First-principles data

La2ScAlO6 [P4/mmm]; DFT (PBEsol); E_f: -3.43 eV atom⁻¹
CuSn2Zn3 [Pmm2]; DFT (PBEsol); E_f: 0.10 eV atom⁻¹
ZnNi3O4 [R-3m]; PET-OMat-S (machine-learned potential); atomic volume: 9.6 Å^3/atom
cubic SrHfO3 [Pm-3m]; r2SCAN meta-GGA; calculated smallest valence-to-conduction band gap at the same k-point: 4.667 eV; vs expt.: SrHfO3 (Pnma): band gap = 6.1 eV (film, spectroscopic ellipsometry)
La2O6TiZn [R-3], (0001)-plane biaxial strain: -3%; CHGNet 0.3.0 (machine-learned potential); E_strained − E_unstrained: 18.68 meV/atom; mean biaxial stress (tension positive): -8.358 GPa
SnGeO4 [Cmmm], at 5 GPa; DFT (PBEsol); atomic volume: 10.5 Å^3/atom
TbNiGa4 [Cmcm]; DFT (PBE); E_f: -0.54 eV atom⁻¹
Al2GaO6Sc [Pmma], ordered Pmma structure with 67% unlike-atom pairs; DFT (PBEsol); atomic volume: 9.4 Å^3/atom